Simulation summary

- α-Si<sub>3</sub>N<sub>4</sub> in P31c: DFT-PBEsol shear modulus (Hill average) 130.4 GPa, Young's modulus (Hill average) 328.4 GPa, elastic constant C11 403.3 GPa, elastic constant C12 144.4 GPa, elastic constant C13 127.2 GPa; vs measured: Young's modulus = 310 GPa (α, ceramic); Si3N4 (phase not stated): shear modulus = 123 GPa (ceramic, hot-pressed)
- TiCuBi in P6<sub>3</sub>/mmc: SevenNet-l3i5 (machine-learned potential) (remark: doubtful: it relaxed to a cell whose proportions differ from the given one's by over 8%; without LO-TO splitting) highest zone-center phonon 153 cm⁻¹
- zinc-blende AlN: DFT-r2SCAN (remark: without LO-TO splitting) highest zone-center phonon 664 cm⁻¹; vs measured: AlN (F-43m): highest zone-centre phonon = 646 cm⁻¹ (film, infrared spectroscopic ellipsometry)
- orthorhombic YCrO<sub>3</sub>, antiferromagnetic order between adjacent (010) planes: AM05 (remark: doubtful: it includes the strain energy of another functional's geometry) energy relative to the ferromagnetic start -17.51 meV per Cr atom
- InAlAsSb in P3m1, +1% uniaxial strain parallel to [11-20]: DFT-PBEsol mean transverse strain -0.278 %
- Ga<sub>2</sub>S<sub>3</sub> in R-3c: DFT-PBE (remark: doubtful; without LO-TO splitting) highest zone-center phonon 353 cm⁻¹; vs measured: Ga2S3 (Cc): highest zone-centre phonon = 411 cm⁻¹ (powder, infrared spectroscopy)
- PbSnSe<sub>2</sub> in R-3m, +3.6% uniaxial strain parallel to [11-20]: DFT-PBE energy relative to the unstrained cell 6.155 meV/atom, uniaxial stress, positive in tension 1.959 GPa
- FeCo<sub>2</sub>Mn<sub>2</sub> in I4/mmm: MACE-MPA-0 (machine-learned potential) elastic constant C44 128.0 GPa, Poisson's ratio (Hill average) 0.255, longitudinal speed of sound in a polycrystal 5.635 km/s, transverse speed of sound in a polycrystal 3.233 km/s, elastic Debye temperature 482.9 K